Calculated properties

Crystal, Space group, Case, experiment, Method, Remark, Result
MnCuZn6, P4/mmm, -, -, r²SCAN, without LO-TO splitting, highest Γ-point phonon frequency 224 cm⁻¹
ScCu4Ga, F-43m, -, -, PBEsol, -, incompressibility 135 GPa
AlBN2, R3m, 15 GPa, -, PBEsol, -, minimum optical phonon frequency ω_min at the Γ point (imaginary modes negative) 140.7 cm⁻¹; Tr(κ_L)/3 at 300 K 93.22 W m⁻¹ K⁻¹; 300 K lattice thermal conductivity (LTC) transverse to the c axis 109.9 W m⁻¹ K⁻¹; directionally averaged lattice thermal conductivity at 300 K without isotope scattering 95.81 W m⁻¹ K⁻¹
Pt5AlSi, P4/mmm, -, -, HSE06, -, incompressibility 239 GPa
rock-salt ScAs, Fm-3m, -, volume = 20.39 Å³/atom (diffraction), PET-OMAD-S (machine-learned potential), -, V/N 20 Å³ per atom
Sr2Ga2Si2PN5, P1, -, -, DSH, -, calculated E_g^dir 3.930 eV
CsLaSe2, P-3m1, -, -, RS-DDH, -, calculated E_g^dir 3.669 eV
ordered MnAs1.5P2.5, P1, -, -, PBEsol, -, V/N 15 Å³ per atom
Al2PSb, I-42d, -, -, PBEsol, without LO-TO splitting, highest Γ-point phonon frequency 418 cm⁻¹
MgCdSn2P4, I-4, -, -, PET-OMat-S (machine-learned potential), -, C44 40.19 GPa; Poisson's ratio ν_H in the Hill approximation 0.276; longitudinal sound velocity v_l (polycrystalline) 4.856 km/s; v_t (polycrystal) 2.701 km/s; θ_D^el 302.9 K
TaTi2W3, P4/mmm, -, -, MACE-MPA-0 (machine-learned potential), -, formation enthalpy 0.0 eV atom⁻¹
TiAs2O6H2, P-3, -, -, HSE06+D3(BJ), without LO-TO splitting, highest Γ-point phonon frequency 2345 cm⁻¹
CuAlSn, F-43m, -, -, HSE06, -, formation enthalpy 0.0 eV atom⁻¹
AlGaPSb, Pmc21, -, -, TM, -, V/N 24 Å³ per atom
BaRuAs, P4/nmm, biaxially strained by +1% in the (001) plane, -, OFR2, -, density of states N(E) averaged over approximately E_F ± 0.2 eV 0.664 states/eV per atom; E(ε) − E(0) 2.165 meV atom⁻¹; mean in-plane stress (negative in compression) 1.179 GPa
TaVGe, P-62m, -, -, HSE06, doubtful: it includes the strain energy of another functional's geometry, structural energy difference relative to the P4/nmm form -46.87 meV atom⁻¹